Calculated properties

Compound & Space group & System & Method & Result & experiment \\
\hline
tetragonal AgGaS$_{2}$ & - & tungsten replacing gallium, 1 out of 10 & GW (G0W0@r2SCAN) & computed largest eigenvalue gap in the neighborhood of the Fermi level 1.395 eV; computed HOMO-LUMO gap 0.308 eV & undoped AgGaS2 (I-42d): band gap = 2.7 eV (77 K, photoluminescence excitation) \\
Mg-Ir-Sn compound MgIrSn & P4/nmm & - & r²SCAN & atomic volume 19.5 Å³ per atom & - \\